Calculated properties

When CaCoSi [P4/nmm, No. 129] is calculated with r²SCAN+rVV10, the ΔH_f is -0.48 eV/atom. When Ba2OI2 [Ibam, No. 72] is calculated with r²SCAN, the volume per atom is 36.5 Å^3/atom. When Cs2KRhF6 [Fm-3m, No. 225] is calculated with r²SCAN+rVV10, the highest zone-centre vibrational wavenumber excluding the longitudinal-optical (LO) shift is 547 cm^-1, the position of the strongest Raman peak is 191 cm^-1, the Raman scattering efficiency of the strongest peak above 50 cm⁻¹ is 54.0 10⁻⁹ per cm and steradian, the total Raman efficiency S_tot for shifts above 50 cm⁻¹ without LO lines is 132.3 10⁻⁹ per cm and steradian and the Raman peak area ratio A_strongest/A_total for non-LO modes above 50 cm⁻¹ is 41 %. When Ba8Pt3 [R-3] is calculated with a learned potential, on a structure that the potential relaxed and DFT didn't, the volume of the MLFF-optimized structure without DFT optimization is 43.61 Å^3/atom, the formation energy from a machine-learning potential on its own relaxed structure without DFT relaxation is -0.424 eV/atom and the machine-learned force field energy above the hull of competing phases (MLFF-optimised geometry, not optimised by DFT) is 56 meV atom⁻¹. When alpha-tetraphosphorus tetrasulfide [C2/c, No. 15] is calculated with HSE, the computed energy gap is 2.90 eV. When AgPb2SbTe4 [Cmmm] is calculated with r²SCAN+rVV10, the ΔH_f is -0.25 eV/atom. We ran r²SCAN+rVV10 on Ta2BS2 [P-3m1, No. 164] and found that its ΔH_f is -1.06 eV/atom. When LuSBr [Pmmn, No. 59] (start: r²SCAN) is calculated with GW (G0W0 from r²SCAN), the computed energy gap is 4.62 eV. We ran HSE on Cr2S3 [C2/m] and found that its computed minimum direct energy gap is 1.06 eV. As measured, Cr2S3 (R-3) has a band gap of 0.98 eV (powder, UV-Vis absorption). When CaHg2P2 [P-3m1, No. 164] is calculated with r²SCAN, the volume per atom is 22.8 Å^3/atom. When TaO(AsO4) [P212121, No. 19] is calculated with r²SCAN, the ΔH_f is -2.22 eV/atom. We ran r²SCAN, from the optical spectrum on BaTl2Pb2 [I4/mmm, No. 139] and found that its Drude plasma energy ħω_p is 3.58 eV. We ran r²SCAN on LaPd [Cmcm, No. 63] and found that its volume per atom is 25.6 Å^3/atom. When SrNi2Si2 [I4/mmm, No. 139] is calculated with r²SCAN, the flat-surface solar absorptance is 42 %, the plasmonic FOM (−Re ε/Im ε) at 800 nm is 1.01, the reflectivity at 800 nm is 69 %, the visible light transmission (VLT) at 10 nm film thickness is 44 % and the polarised reflectance contrast ΔR at 800 nm is 1 points. When CeInNSe2 [P4/nmm, No. 129] is calculated with r²SCAN, the average LTC at 300 K excluding isotope scattering, from r2SCAN Boltzmann transport calculations is 2.23 W m-1 K-1 and the four-phonon (4ph) share of scattering among the phonons responsible for heat transport at 300 K from the Peierls–Boltzmann equation in r2SCAN is 15 %. We ran r²SCAN on MgNb2W2O12 [R3, No. 146] and found that its density is 6.01 g/cc, its signed distance to the hull of all other phases (positive above) is 60 meV atom⁻¹ and its cohesive energy is 6.41 eV/atom.